Calculated properties

cubic calcium indate in Fd-3m, No. 227, -3.6% (001) biaxial strain, out-of-plane dimension fixed
functional: r2SCAN
remark: without LO-TO splitting
highest Γ-point phonon frequency: 655 cm^-1

monoclinic AlWO4 in C2/m, No. 12, +2% (001) biaxial strain, out-of-plane dimension fixed
functional: PBEsol
remark: without LO-TO splitting
highest Γ-point phonon frequency: 829 cm^-1

tetragonal ordered BaSe0.75Te0.25 in I4/mmm, No. 139, +0.5% [110] uniaxial strain
functional: PBEsol
remark: without LO-TO splitting
highest Γ-point phonon frequency: 132 cm^-1

tetragonal CdCaCs2P2 in P-4m2, No. 115
functional: N12
remark: without LO-TO splitting
highest Γ-point phonon frequency: 283 cm^-1

rhombohedral CaB2ZrO6 in R-3c, No. 167
functional: HISS+SOC
remark: without LO-TO splitting
highest Γ-point phonon frequency: 1297 cm^-1

In2PdClBr3 in Amm2
functional: SevenNet-0 (machine-learned potential)
remark: without LO-TO splitting
highest Γ-point phonon frequency: 268 cm^-1

monoclinic Li2SiTe3 in Cc, No. 9
functional: SevenNet-l3i5 (machine-learned potential)
remark: without LO-TO splitting
highest Γ-point phonon frequency: 394 cm^-1

zinc-blende boron phosphide, +1.5% [110]/[001] shear strain
functional: AM05
remark: without LO-TO splitting
highest Γ-point phonon frequency: 835 cm^-1
measured: unstrained BP (zinc blende, F-43m): highest zone-centre phonon = 794 cm⁻¹ (300 K, Raman scattering)

orthorhombic AgLiAu6 in Cmmm, No. 65
functional: PET-MAD-S 1.6 (machine-learned potential)
remark: without LO-TO splitting
highest Γ-point phonon frequency: 273 cm^-1

CdI2-type SiS2 in P-3m1, +3% biaxial strain in the (0001) plane, other dimensions held
functional: HSE06+D3
remark: without LO-TO splitting
highest Γ-point phonon frequency: 561 cm^-1
measured: unstrained SiS2 (bulk chain structure of edge-sharing tetrahedra, Ibam): highest zone-centre phonon = 630 cm⁻¹ (Raman)

SrBi2ZrO6 in R-3
functional: MACE-MPA-0 (machine-learned potential)
remark: without LO-TO splitting
highest Γ-point phonon frequency: 603 cm^-1

orthorhombic Zr2WHfC4 in Pmmm, No. 47
functional: PET-OMat-S (machine-learned potential)
remark: without LO-TO splitting
highest Γ-point phonon frequency: 667 cm^-1

cubic scandium nitride, under biaxial strain of -3% in the (110) plane
functional: PET-OMat-S (machine-learned potential)
remark: without LO-TO splitting
highest Γ-point phonon frequency: 380 cm^-1
measured: ScN (Fm-3m): highest zone-centre phonon = 340.7 cm⁻¹ (film, spectroscopic ellipsometry)

hexagonal chromium(II) selenide in P63/mmc, No. 194
functional: MACE-MPA-0 (machine-learned potential)
remark: not the ground state; without LO-TO splitting
highest Γ-point phonon frequency: 182 cm^-1

orthorhombic ordered Ga0.4Al0.6P0.8As0.2 in Imm2, No. 44, under biaxial strain of +1.2% in the (010) plane
functional: PBEsol
remark: without LO-TO splitting
highest Γ-point phonon frequency: 451 cm^-1

tetragonal CdRb2F2I2 in I4/mmm, No. 139
functional: SOGGA
remark: without LO-TO splitting
highest Γ-point phonon frequency: 217 cm^-1